We ran HSE06@PBE on trigonal CdZn3S4 (P3m1) ([1-100] axis strained uniaxially by -1.2%) and found that its calculated band gap is 2.65 eV. As measured, Cd0.25Zn0.75S (alloy, P63mc) has a band gap of 3.2 eV (film, optical absorption).
When Sc3InN4 (C2/m) (-3% biaxial strain in the (001) plane) is calculated with PBE, the calculated band gap is 0.88 eV.
When monoclinic Sn4SSe7 (Pm) is calculated with HSE06@PBE, the calculated band gap is 1.30 eV.
When trigonal SnO2 (P3121) is calculated with GW (G0W0 from PBE), the calculated band gap is 3.21 eV. Experimentally, SnO2 (rutile, P42/mnm) has a band gap of 3.5 eV.
When tetragonal Hf2Zr2TiN5 (I4mm) (shear strain of +1.2% between the [001] and [110] directions) is calculated with LDA, the calculated band gap is 0.00 eV.
We ran PBEsol on a nanosheet of InSb and found that its calculated band gap is 0.00 eV.
When Sr3SnTiO7 (I4mm) is calculated with r2SCAN, the calculated band gap is 2.36 eV.
When tetragonal ZrTi2N3 (I4/mmm) ([100] axis strained uniaxially by -3%) is calculated with PBEsol, the calculated band gap is 0.00 eV.
When rhombohedral Mg2NCl (R-3m) is calculated with LDA, the calculated band gap is 2.38 eV.
When NbWAl6 (P4/mmm) (at 4 GPa) is calculated with PBEsol, the calculated band gap is 0.00 eV.
When tetragonal Sr2MgGe2O7 (P-421m) is calculated with HSE06@PBE, the calculated band gap is 5.47 eV.
We ran r²SCAN+D3(BJ) on 4H-GaSe and found that its calculated band gap is 1.42 eV. Experimentally, GaSe (P63mc) has a band gap of 3.5 eV (film, 1 layer, 77 K, scanning tunnelling spectroscopy).
We ran rVV10 on orthorhombic PbSnO3 (Amm2) (under uniaxial strain of -3% in the [001] direction, other dimensions fixed) and found that its calculated band gap is 1.26 eV. Experimentally, unstrained PbSnO3 (Fd-3m) has a band gap of 2.8 eV (powder, UV-vis diffuse reflectance).
When β-InSe (P63/mmc) (P = 1 GPa) is calculated with HSE06, the calculated band gap is 1.09 eV. In the lab, InSe (P63/mmc) at ambient pressure shows a band gap of 1.34 eV (12 K, photoluminescence).
We ran PBE on orthorhombic GaSc2Al3N6 (Amm2) and found that its calculated band gap is 1.62 eV.
We ran GFN1-xTB (tight binding) on a nanosheet of Mo2SeS3 (uniaxial ε = -0.8% along the shortest lattice translation) and found that its calculated band gap is 1.32 eV.
When trigonal MgCdSSe (P3m1) ([11-20] axis strained uniaxially by +3.6%) is calculated with PBEsol+D3(BJ), the calculated band gap is 1.49 eV.
When monoclinic SbGaSe2Te (Cm) (under biaxial strain of +2% in the (100) plane, other dimensions fixed) is calculated with PBE+D3, the calculated band gap is 0.00 eV.
We ran MS2 on PbMoSe4 (P3m1) and found that its calculated band gap is 0.00 eV.
We ran B3LYP on orthorhombic CSi2O6 (C222) and found that its calculated band gap is 8.05 eV.
When trigonal CdMnS2 (P-3m1) is calculated with r2SCAN (remark: not the ground state), the calculated band gap is 1.12 eV. When Mn0.5Cd0.5S (alloy) is measured, the optical gap is 2.24 eV (powder, direct-gap plot, (αhν)^2, diffuse reflectance Tauc plot).
We ran PBE on monoclinic TaNb3C4 (C2/m) and found that its calculated band gap is 0.00 eV.
When monoclinic ZrCl4 (P2/c) (P = 1.5 GPa) is calculated with GW (G0W0 from PBE), the calculated band gap is 5.57 eV.
We ran PBE on orthorhombic LaPt2GeSi (Pmm2) (under biaxial strain of +4.5% in the (100) plane, other dimensions fixed) and found that its calculated band gap is 0.00 eV.
We ran RPBE on rhombohedral In3AlO6 (R3) and found that its calculated band gap is 1.63 eV.
When monoclinic GeSi2N4 (P21/m) ([001] axis strained uniaxially by +1%) is calculated with PBE, the calculated band gap is 3.42 eV.
We ran HSE06@PBE on ZrGeO4 (I-4m2) (+1.5% biaxial strain in the (110) plane) and found that its calculated band gap is 4.52 eV.
When Al5As4Sb (I-4m2) is calculated with HSEsol, the calculated band gap is 1.76 eV.
We ran PW91 on rutile TiO2 (P42/mnm) ([001] axis strained uniaxially by +3%) and found that its calculated band gap is 1.82 eV. Experiment gives unstrained TiO2 (rutile, P42/mnm) a band gap of 3.0 eV (direct).
When monoclinic AlGa3P3As (Cm) is calculated with HSE06+D4, the calculated band gap is 2.12 eV.
When ScIn2GaO6 (R3) (-2% uniaxial strain along [1-100]) is calculated with r2SCAN, the calculated band gap is 3.12 eV.
When trigonal K3NaAu8 (P3m1) is calculated with SCAN, the calculated band gap is 0.00 eV.